Calculated properties

TaNbV2O10 (P4), +2.4% axial strain in the [001] direction by GGA-PBEsol => mean transverse strain ε_trans -0.454 %
W3Hf5Si6Ge2 (Pmm2), +1.2% uniaxial strain along [010] by GGA-PBEsol => average volume per atom 16 A^3/atom
GaAl5Sb6 (P3m1) by GGA-PBE => min. optical phonon freq. at Γ (imag. as negative) 29.50 cm-1
Mo2Mn4Fe11C5 (C2/m) by GGA-PBE => largest local magnetic moment (spin contribution) 2.190 μ_B
delta′-NbN (P63/mmc) by r²SCAN => D(E) averaged from about 0.2 eV below to about 0.2 eV above EF 0.177 states/eV per atom, average vF 4.522 10⁵ m/s
NbFeSb half-Heusler by GGA-PBEsol => C44 71.03 GPa, Poisson's ratio (Voigt–Reuss–Hill average) 0.295, longitudinal sound velocity vl (polycrystalline) 5.843 km/s, S-wave velocity of the polycrystalline material 3.148 km/s, elastic Debye temperature θD 406.8 K; vs experimental value: Debye temperature = 375 K (polycrystal, calorimetric, C/T vs T² fit below 11 K)
Mo6IrAu (Pm-3), +3% biaxial strain in the (110) plane, other dimensions held by GGA-PBE => D(E) averaged from about 0.2 eV below to about 0.2 eV above EF 1.138 states/eV per atom, total energy per atom referenced to zero strain 45.14 meV/atom, ⟨σ∥⟩ (tension positive) 14.02 GPa
BaS (P63/mmc) by HSE06@PBE => computed energy gap 3.3 eV; vs experimental value: BaS (phase not stated): band gap = 3.81 eV (2 K, indirect, X-Γ)
NaNbO3 (R3m), under biaxial strain of +1.5% in the (0001) plane, other dimensions fixed by HSE => computed energy gap 3.9 eV; vs experimental value: unstrained NaNbO3 (perovskite, Pbcm): band gap = 3.3 eV
GaAlNP (Pmm2) by GGA-PBE => formation enthalpy -0.5 eV atom⁻¹
Mg3S2Se (I-4m2) by MACE-MPA-0 (machine-learned potential) (remark: without LO-TO splitting) => highest-frequency Γ mode without LO–TO splitting 335 cm-1
In4BrClI2 (Cm), at 1.5 GPa by HSE => computed min. direct gap 1.184 eV
BaCuIrAs2 (I-4m2) by SevenNet-l3i5 (machine-learned potential) => average volume per atom 22 A^3/atom
Ba2AlTaO6 (P4/mmm), on the lattice of Sr2AlTaO6 by GGA-PBE (remark: doubtful) => orientationally averaged effective hole mass (harmonic average) 1.503 m_0
MgCo6Ge2Si4 (P6/mmm) by GGA-PBE => largest local magnetic moment (spin contribution) 0.000 μ_B
InSbSe3 (R3m), at 2 GPa by LDA => D(E) averaged from about 0.2 eV below to about 0.2 eV above EF 0.402 states/eV per atom
NaTl-type LiIn by GGA-PBEsol => ρ 5.195 g/cm^3, avg. NN distance rNN 2.935 Å, lattice parameter a 6.778 Å, average In-site bond length (8 nearest neighbors) 2.935 Å; vs experimental value: density = 5.158 g/cm³ (single crystal, 293 K), a = 6.792 Å (Zintl phase)
TaNb4N5 (P-6m2) by GGA-PBE (remark: doubtful: it includes the strain energy of another functional's geometry) => formation enthalpy -1.4 eV atom⁻¹
Sn2HfNbO6 (Fm-3m) by GGA-PBE => D(E) averaged from about 0.2 eV below to about 0.2 eV above EF 0.444 states/eV per atom
Li2TaNbO6 (P4/m), at 6 GPa by GGA-PBE => orientationally averaged effective hole mass (harmonic average) 1.803 m_0
Ge3Si3N8 (C2), -1.2% biaxial strain in the (010) plane by GGA-PBE => total energy per atom referenced to zero strain 3.008 meV/atom, ⟨σ∥⟩ (tension positive) -3.674 GPa
Cd2STe (P3m1) by GGA-PBEsol => lattice parameter a 4.337 Å, cell parameter along the c axis 7.127 Å, ρ 5.500 g/cm^3, avg. NN distance rNN 2.592 Å
InGa (Aem2), +1.2% axial strain in the [001] direction by LDA => D(E) averaged from about 0.2 eV below to about 0.2 eV above EF 0.213 states/eV per atom, total energy per atom referenced to zero strain 0.575 meV/atom, uniaxial tensile stress (negative in compression) 0.738 GPa
Ta3Ru2 (P4/mmm), (100) biaxial strain, ε = +0.5% by PET-MAD-S 1.6 (machine-learned potential) => total energy per atom referenced to zero strain 0.493 meV/atom, ⟨σ∥⟩ (tension positive) 0.931 GPa